{"formula": "MgZnPI", "sg": "P3m1", "case": "(11-20) surface, 8.5 Å film", "xc": "PBEsol", "mean distance to the closest neighbouring atom [Å]": 2.405, "slab thickness between the outermost nuclei [Å]": 7.162, "shortest nearest-neighbor distance [Å]": 2.179}
{"formula": "cubic ordered Ta0.75Nb0.25", "sg": "No. 225", "xc": "PET-MAD-S 1.6 (machine-learned potential)", "compression modulus [GPa]": 127}
{"formula": "rhombohedral Ti8C5", "sg": "No. 166", "case": "O(C) (site 3 of 3), 1 out of 10", "xc": "PBEsol", "substitutional energy [eV]": -4.14}
{"formula": "zinc-blende ZnTe", "case": "F(i)^0, 32-atom supercell, elemental reference states", "xc": "SevenNet-l3i5 (machine-learned potential)", "formation enthalpy [eV]": -1.84}
{"formula": "zircon-type scandium orthophosphate", "xc": "r2SCAN", "cell volume per atom [Å3/atom]": 10.5, "experiment": "volume = 10.43 Å³/atom (diffraction)"}
{"formula": "Ge2SnSiO8", "sg": "P1", "xc": "PBEsol", "me* [m₀]": 0.58}
{"formula": "1T-SnSSe", "case": "ultrathin sheet, thickness of 4 layers", "xc": "LDA", "remark": "doubtful", "electron affinity (EA) [eV]": 6.01}
{"formula": "1H-AlCaSi", "case": "(11-20) face, film thickness 10.5 Å", "xc": "PBE+D3", "remark": "doubtful: it includes the strain energy of another functional's geometry", "specific surface energy [J m⁻²]": 1.19}
{"formula": "SnSi3", "sg": "R3m", "case": "(11-20) surface, 12.2 Å film, hydrogen-capped", "xc": "HSEsol", "calculated VBM–CBM gap [eV]": 1.41}
{"formula": "Ga3PAs2", "sg": "Cm", "case": "Ge substituting for As (site 1 of 4), 1 in 8", "xc": "PBE", "remark": "doubtful: it includes the strain energy of another functional's geometry", "substitutional energy [eV]": 1.17}
{"formula": "monoclinic Zn3Mg2S4Se", "sg": "No. 8", "case": "V(Mg)^0 (next to 3 S and 1 Se), 30 atoms per supercell", "xc": "PBEsol", "average outward displacement of the defect's nearest neighbors [Å]": -0.190, "largest atomic shift in the host crystal [Å]": 0.201}
{"formula": "GaSbP6", "sg": "R3m", "case": "(11-20) surface, 18.2 Å film", "xc": "PBEsol", "specific surface energy [J m⁻²]": 0.42}
{"formula": "A7 antimony", "case": "(11-20) face, film thickness 6.5 Å", "xc": "PBEsol", "VBM depth below vacuum [eV]": 4.57}
{"formula": "tetragonal Al5V2", "sg": "No. 127", "xc": "PET-MAD-S 1.6 (machine-learned potential)", "compression modulus [GPa]": 122}
{"formula": "rhombohedral Co3RhSi4", "sg": "No. 146", "case": "Ge(Si) (next to 6 Co, 1 Rh and 6 Si), 1 out of 16", "xc": "PBE", "a-axis lattice constant [Å]": 6.381, "unit cell dimension c [Å]": 7.898, "⟨d⟩ from the doped site to its 13 NNs [Å]": 2.637, "ΔV_atom/V_atom [%]": 0.809}
{"formula": "GaAlNAs", "sg": "P3m1", "case": "C substituting for As, 25% C", "xc": "LDA", "density of electronic states g(E) within roughly 0.4 eV on either side of the Fermi level [states/eV per atom]": 0.142}